Calculated properties

Within DFT (r2SCAN), tetragonal SrCdTc₂O₈ (space group I4̄, No. 82) is found to have a formation energy of -1.9 eV/atom. Within r²SCAN shifted to the HSE06 gap, the sodium cadmium uranium sulfide Na$_2$CdUS$_4$ (space group P2/m, monoclinic) is found to have a refractive index (589 nm, 37° from c) of 2.17, a n (λ = 589 nm, E at 17° to a) of 2.32 and a RI at 589 nm (along b) of 2.45. the strontium platinum nitride SrPtN (space group P4/mmm, tetragonal) was studied in DFT (r2SCAN), where its ε$_2$ at 3 eV excluding the intraband (Drude) term equals 4.4 and its ε$_2$ at 5 eV excluding the intraband (Drude) term equals 4.3. Experimentally, Co2FeGe (Fm-3m) has an ordered moment of 2.56 μB (for Fe, 5 K, powder neutron diffraction). Within DFT (r2SCAN), the cobalt iron germanide Co$_2$FeGe (space group P4/mmm, tetragonal) is found to have an on-site magnetic moment m_Co of 1.59 μ_B and an on-site magnetic moment m_Fe of 3.14 μ_B. Within DFT (r2SCAN), Y$_4$GaSiN (space group Cmcm, orthorhombic) is found to have an average Bader volume of Y of 16.9 Å^3, an average Bader volume of Ga of 39.3 Å^3, an average Bader volume of Si of 39.5 Å^3 and an average Bader volume of N of 14.9 Å^3. Within r²SCAN+U, the cesium manganese fluoride Cs$_2$MnF$_5$ (space group P4/mmm, tetragonal) is found to have a maximum spin moment within an atomic sphere of 3.29 μ_B. the sodium silver copper fluoride Na$_2$AgCuF$_8$ (space group P$\bar{1}$, triclinic) was studied in DFT (r2SCAN), where its Bader partial charge averaged over Na sites equals 0.91 e, its Bader partial charge averaged over Ag sites equals 1.54 e, its Bader partial charge averaged over Cu sites equals 1.61 e and its Bader partial charge averaged over F sites equals -0.62 e. Within DFT (r2SCAN), intermetallic PaRu$_3$ (space group Pm$\bar{3}$m, cubic) is found to have an optical reflectivity R at 450 nm of 47 %, an optical reflectivity R at 550 nm of 67 %, an optical reflectivity R at 633 nm of 69 % and an optical reflectivity R at 650 nm of 69 %.